| Compound | Symmetry | System | Method | Remark | Result | experiment |
|---|---|---|---|---|---|---|
| wurtzite ZnS | P63mc | - | DFT-HSE06 | - | formation energy -0.97 eV/atom | ZnS (sphalerite, F-43m): formation enthalpy = -206 kJ/mol (298 K) |
| Ti2Co5BeB2 | P4/mbm | - | DFT-r2SCAN | - | formation energy -0.47 eV/atom | - |
| HgCd₂Se₂S | Cmc2₁ | - | r2SCAN+rVV10 | - | bulk modulus 56 GPa | - |
| BiCrSb₁₄Te₂₄ | Cm | - | DFT-HSE06 | - | computed band gap 0.44 eV | - |
| HgNi₂O₄ | I4₁/amd | - | r2SCAN+U+rVV10 | - | shear modulus 35 GPa; Young's modulus 97 GPa | - |
| BaAg₃In₃ | Pmmn | - | DFT-r2SCAN | - | mean energy of a set of vacancies 0.95 eV | - |
| Cu₇Sb | P2₁/m | - | DFT-r2SCAN | - | density 9.09 g/cm³; energy above competing phases 69 meV/atom; cohesive energy 3.66 eV/atom; states at Fermi level 0.29 per eV per atom | - |
| BaPt₃Ga₅ | Cmcm | - | DFT-r2SCAN | - | volume 19.5 Å³/atom | - |
| Sr₂ZnMoO₆(100) | I4/m | - | r2SCAN+rVV10 | about 0.6 eV less on a face of like energy | semilocal electron affinity 3.92 eV; semilocal ionisation energy 6.40 eV | - |
| La₂Mn₂O₃Se₂ | I4/mmm | - | DFT-HSE06 | - | computed band gap 2.50 eV | optical gap = 1.56 eV (single crystal, dark exciton) |
| Ag2S3 | Fdd2 | - | DFT-r2SCAN | - | binding energy of a hydrogen-like donor 145.6 meV; orbital radius of a hydrogen-like donor 5.8 Å; static permittivity that screens a point charge 8.6 | - |
| scheelite-type NaNdW₂O₈ | I4̄ | - | DFT-HSE06 | 4f levels left out | computed band gap 5.64 eV | - |
| C14 YMg₂(112̄0) | - | - | DFT-r2SCAN | - | surface energy 1.00 J/m2 | - |
| Ag₂BeSnSe₄ | I4̄2m | - | DFT-r2SCAN | - | bulk modulus 56 GPa | - |
| KNa2GdBr6 | R3 | - | r2SCAN+U, at the ground state's structure | - | estimated depth of Ce³⁺'s 5d level below the conduction band 0.96 eV | - |
| Be₁₅ZnSi₁₆As₃₂ | I4̄ | - | r2SCANh | - | computed band gap with spin-orbit coupling 1.67 eV; density 4.16 g/cm³; energy above competing phases 3 meV/atom | - |
| ScSi₂ | Cmcm | - | DFT-r2SCAN | - | bulk modulus 93 GPa | - |
| ScInTe3 | R3m | - | DFT-HSE06 | - | computed least direct gap 1.31 eV; computed band gap with spin-orbit coupling 0.92 eV | - |
| MnCo₁₀B₃ | Fm3̄m | P interstitial | DFT-r2SCAN | - | binding energy of one added P atom 0.74 eV; volume that one added P atom takes up 2.2 Å³; change of the cell's net moment with one P atom added -3.07 μB | - |
| Cu₂Cd Laves phase(101̄0) | P6₃/mmc | - | DFT-r2SCAN | - | adsorption energy of S by r2SCAN -1.531 eV | - |
| GaP | - | - | Slack's formula on r2SCAN's elastic constants | - | lattice thermal conductivity at 300 K by Slack's formula 43.1 W/(m K) | thermal conductivity = 110 W/(m K) (298 K, undoped) |
| CuHg₂AlTe₄ | I4̄ | neutral vacancy on the Cu sublattice | r2SCAN+rVV10 | - | change of the net moment by a vacancy 0.00 μB | - |
| Mn₆Ni₁₆Si₇ G-phase(100) | - | - | DFT-r2SCAN | - | surface energy 2.31 J/m2 | - |
| TaSi | Pnma | - | DFT-r2SCAN | - | density 11.46 g/cm³; energy above competing phases 150 meV/atom; cohesive energy 6.70 eV/atom; states at Fermi level 0.49 per eV per atom | - |